Calculated properties

ZnCd2Sn3O6 (Cm) was studied in PBEsol, where its formation energy equals -1.28 eV/atom.
Ga substituting for Ge in GeSi2 (P-3m1) (under +1% of biaxial strain in the (0001) plane ({111} on the underlying cubic axes), 1 in 8) was studied in PBEsol, where its lattice constant a equals 3.934 Å, its lattice constant c equals 9.511 Å, its mean distance from the doped site to its 4 nearest neighbours equals 2.410 Å and its change in volume per atom equals 0.394 %.
Within PET-OMat-S (machine-learned potential), PtNiGeSi (100) (Pmn21) (3.5 Å thick layer) is found to have a surface energy of 1.01 J/m2.
Within PBEsol, the (11-20) surface of MgCdZn2O4 (P3m1) (5.0 Å film) is found to have an ionization energy of 5.70 eV.
The (101) surface of PtCuAl4 (P4/mmm) (6.7 Å film) was studied in LDA (remark: doubtful: it includes the strain energy of another functional's geometry), where its surface energy equals 1.34 J/m2.
Be3La2As2P2 (Amm2) was studied in PBE, where its volume equals 23.3 Å³/atom.
Within PBE+D3(BJ), thortveitite-type Mg2As2O7 (remark: doubtful: it includes the strain energy of another functional's geometry) is found to have a formation energy of -1.74 eV/atom.
Within r2SCAN, bromine substituting for tellurium in InTe (I4/mcm) (1-in-16 doping, with +1% equibiaxial strain parallel to (001)) (remark: doubtful) is found to have a substitution energy of -0.01 eV.
Within PBEsol, FeMn (P4/mmm) (remark: doubtful) is found to have a density of states within about 0.2 eV of the Fermi level of 1.482 states/eV per atom and a mean Fermi velocity of 3.241 10⁵ m/s.
Be3Zn3Se3Te2S (P31m) was studied in PBE, where its hole mass (harmonic mean over directions) equals 0.389 m_e.
A neutral tin vacancy in ilmenite CdSnO3 (supercell size: 40 atoms) was studied in SCAN, where its net spin moment of the cell equals 4 μB and its largest spin moment on one atom equals 0.371 μB.
VPO5 (C2/m) was studied in PBEsol, where its mean distance from V to its nearest neighbour equals 1.567 Å.
Within optB86b-vdW, In2Ga2Se3Te (P3m1) is found to have a calculated widest gap near the Fermi level of 0.249 eV and a calculated gap between filled and empty levels of 0.249 eV.
Within PBE, the (110) surface of NiAl4 (I4/m) (4.3 Å film) is found to have a density of states within about 0.2 eV of the Fermi level of 0.714 states/eV per atom.
Within PBE+D3(BJ), Mo2S3Se (C2/m) is found to have a lattice constant a of 25.08 Å, a lattice constant b of 3.180 Å, a lattice constant c of 5.501 Å, a density of 5.687 g/cm³, a mean distance to the nearest neighbour of 2.418 Å and a β of the conventional cell of 102.2 °.
Within PBE, a neutral O vacancy (site 2 of 2) in K3NaCr2O8 (P-3m1) (28-atom cell) is found to have a net spin moment of the cell of 2 μB.
Within PET-OMat-S (machine-learned potential), CuNiAl (I4mm) is found to have a volume of 12.1 Å³/atom.
Within r2SCAN, the (100) surface of Ge2Si (C2/m) (5.9 Å film, hydrogen-capped) is found to have a distance between the film's outermost nuclei other than H of 3.920 Å and a shortest distance between two atoms other than H of 2.385 Å.
Within PBE+D3(BJ), Nb2W2S5Te3 (Pm) (remark: doubtful: the average over energy may be far from the value at the Fermi level itself, and can even change the other way) is found to have a density of states within about 0.4 eV of the Fermi level of 0.372 states/eV per atom.
Within PBEsol, neutral antisite sulfur on the selenium sublattice in Pb2Sn2S3Se (P1) (32-atom cell, chemical potentials of the pure elements) is found to have a formation energy of -0.07 eV.
LaCuOSe (100) (P4/nmm) (4.0 Å thick layer) was studied in PBEsol, where its surface energy equals 0.74 J/m2.
Within PBEsol, Ba2ZrPbO6 (Fm-3m) is found to have a lattice constant a of 8.449 Å.
The (100) surface of TaNbO5 (Pmn21) (7.7 Å film) was studied in revTPSS, where its electron affinity equals 3.95 eV.
A neutral Ge interstitial in Sn2Si4CGe5 (P1) (24-atom cell, from the pure elements) was studied in r2SCAN, where its formation energy equals 3.18 eV.
Within PBEsol, Cr3NiSb4 (P-3m1) is found to have a lattice constant a of 3.949 Å and a lattice constant c of 11.09 Å.
Within PBEsol, PdAuSn8 (C222) is found to have a lattice constant a of 6.490 Å, a lattice constant b of 11.56 Å, a lattice constant c of 6.422 Å, a density of 8.636 g/cm³, a mean distance to the nearest neighbour of 2.793 Å and a shortest distance between two atoms of 2.785 Å.
Within PBE, Pt2NiCuAl5 (11-20) (P3m1) (8.1 Å thick layer) (remark: doubtful: it includes the strain energy of another functional's geometry) is found to have a surface energy of 1.40 J/m2.
Within LDA, NaTaSO2 (P4/mmm) (remark: doubtful: the cell and its end members may not have kept one structure) is found to have an energy of mixing from NaTaO3 and NaTaS3 in the Pm-3m structure of -9.905 meV/atom.
A 2D sheet of GeP (C2/m) (3L) was studied in PBE+D3(BJ), where its ionization energy equals 4.80 eV.
Within LDA, MoRu2IrO8 (Pm) is found to have a calculated band gap of 0.00 eV.
Within LDA, BaTiO3 (Amm2) is found to have a volume of 12.5 Å³/atom. When it is measured, the volume is 12.85 Å³/atom (diffraction).
Within r2SCAN, a neutral silicon vacancy in WMoCSi (P3m1) (supercell size: 36 atoms) is found to have a density of states within about 0.4 eV of the Fermi level of 0.465 states/eV per atom.